Simulation summary

DFT-HSE06 predicts that Cs2P2MnSe6 (space group P21/c, no. 14) has a calculated widest gap near the Fermi level of 2.718 eV, a calculated gap between filled and empty levels of 2.718 eV and a largest spin moment on one atom of 4.633 μB. Measurements on Cs2P2MnSe6 (P21/c) find a band gap of 2.19 eV (powder, 295 K, diffuse reflectance).
DFT-HSE06 predicts that substitutional P on the Sb site (P(Sb)) (site 1 of 7) in In7GaAsSb7 (space group Cm, no. 8) (1 in every 21 substituted) has a substitution energy of -0.1 eV.
DFT-r2SCAN gives HfZr3O8 (space group Cm, no. 8) a lattice constant a of 11.39 Å, a lattice constant b of 4.008 Å and a lattice constant c of 8.017 Å.
DFT-r2SCAN predicts that a neutral Sr vacancy (site 2 of 2) in Sr2AuAl (space group R3m) (52-atom cell) has a density of states within about 0.4 eV of the Fermi level of 0.780 states/eV per atom.
DFT-PBEsol gives a (311)-oriented Mn3Ge surface (space group Pm-3m, no. 221) (film 5.4 angstroms in thickness) (remark: doubtful) a mean distance to the nearest neighbour of 2.462 Å, a distance between the film's outermost nuclei of 4.317 Å and a shortest distance between two atoms of 2.421 Å.
r²SCAN+rVV10 gives a (110)-oriented wolframite-type magnesium molybdate surface (space group P2/c, no. 13) (film 7.2 angstroms in thickness) an electron affinity of 4.3 eV.
AK13 gives Co substituting for Ga in wolframite-type GaTaO4 (space group P2/c) (1 in 4) a calculated widest gap near the Fermi level of 1.832 eV and a calculated gap between filled and empty levels of 1.832 eV. As measured, undoped GaTaO4 (P2/c) has a band gap of 4.61 eV (powder, diffuse reflectance).
vdW-DF2 predicts that PbCdZn2Se4 (space group I-4) has a hole mass (harmonic mean over directions) of 0.711 m_e.